AgMnZnAsTe4 (I-4, tetragonal) by r2SCAN meta-GGA => E_f -0.22 eV per atom
Cu2ZnSnS4 (Ama2, orthorhombic) by PET-MAD-S 1.6 (machine-learned potential) => E_f -0.51 eV per atom [experiment: Cu2ZnSnS4 (I-4): formation enthalpy -467.6 kJ/mol]
Rh5Co (P-3m1, trigonal) by MACE-MPA-0 (machine-learned potential) => E_f 0.04 eV per atom
WAu4 (I4/mmm) by r2SCAN meta-GGA => E_f 0.20 eV per atom
PbSi5Ge6 (C222) by DFT-LDA => E_f 0.10 eV per atom
Ti3Pd4 (I4/mmm, tetragonal) by DFT (PBEsol) => E_f -0.58 eV per atom
Ag2HgSnS3Se (Pc) by DFT-LDA (remark: doubtful: it includes the strain energy of another functional's geometry) => E_f -0.20 eV per atom
ScV2B6 (P6/mmm), P6/mmm order with 42% unlike pairs by RPA@r2SCAN => E_f -0.80 eV per atom
RbInMo2O8 (P-3m1, trigonal) by DFT-LDA (remark: doubtful: it includes the strain energy of another functional's geometry) => E_f -2.18 eV per atom
K6Bi2SC4O16 (Fd-3, cubic) by DFT (PBEsol) => E_f -1.57 eV per atom
Be8HfNb3 (Fmmm, orthorhombic) by HSE06 hybrid DFT (remark: doubtful: it includes the strain energy of another functional's geometry) => E_f -0.23 eV per atom
Nb3MoN3 (Immm, orthorhombic) by HSE06 hybrid DFT (remark: doubtful: it includes the strain energy of another functional's geometry) => E_f -0.92 eV per atom
FeTl12 (Im-3, cubic) by mBEEF (remark: doubtful: it includes the strain energy of another functional's geometry) => E_f 0.15 eV per atom
ordered Zn0.5Hg0.5Se0.5Te0.5 (P3m1, trigonal) by DFT-LDA => E_f -0.33 eV per atom
In5BAs6 (Pm, monoclinic) by DFT (PBEsol) => E_f -0.03 eV per atom
Mn3SnGe2 (P6/mmm, hexagonal) by r2SCAN meta-GGA => E_f -0.08 eV per atom
PbSb2S4 (R-3m, rhombohedral) by r2SCAN+rVV10 => E_f -0.41 eV per atom
La3Ni2N3P2 (I4/mmm) by MACE-MPA-0 (machine-learned potential) => E_f -1.24 eV per atom
ordered Ta0.75Nb0.25Co2Ga (Pm-3m, cubic), spins ferromagnetic by DFT (PBEsol) => E_f -0.38 eV per atom
InCdCrBr6 (P312, trigonal) by SevenNet-l3i5 (machine-learned potential) => E_f -0.90 eV per atom
CrNi3Se2S2 (Cmm2) by DFT (PBEsol) => E_f -0.49 eV per atom
Fe3Ni (Immm) by DFT (PBEsol) => E_f 0.05 eV per atom
La3AsOS2 (C2/m, monoclinic) by MACE-MPA-0+D3(BJ) (machine-learned potential) => E_f -2.36 eV per atom
V2NbGa2 (P4/mbm, tetragonal) by BLYP (remark: doubtful: it includes the strain energy of another functional's geometry) => E_f -0.04 eV per atom
In8Al2P8BiSb (Pm, monoclinic) by HSE06 hybrid DFT (remark: doubtful: it includes the strain energy of another functional's geometry) => E_f -0.30 eV per atom
Mg2Co2Ga3 (C2/m) by PET-OMat-S (machine-learned potential) => E_f -0.22 eV per atom
Sr3Pt (P6_322, hexagonal) by r2SCAN+rVV10 => E_f -0.53 eV per atom
Tl2AgSb (Amm2, orthorhombic) by HSE06 hybrid DFT (remark: doubtful: it includes the strain energy of another functional's geometry) => E_f 0.08 eV per atom
Li2TlCl5 (I4mm) by DFT (PBEsol) => E_f -1.23 eV per atom
Ga2InNAs2 (P3m1) by vdW-DF2 => E_f 0.07 eV per atom
ZrMo3V2N6 (P3m1, trigonal) by AM05 (remark: doubtful: it includes the strain energy of another functional's geometry) => E_f -1.06 eV per atom
C26H16Te2 (P2_1/c, monoclinic) by MS0 (remark: doubtful: it includes the strain energy of another functional's geometry) => E_f 0.01 eV per atom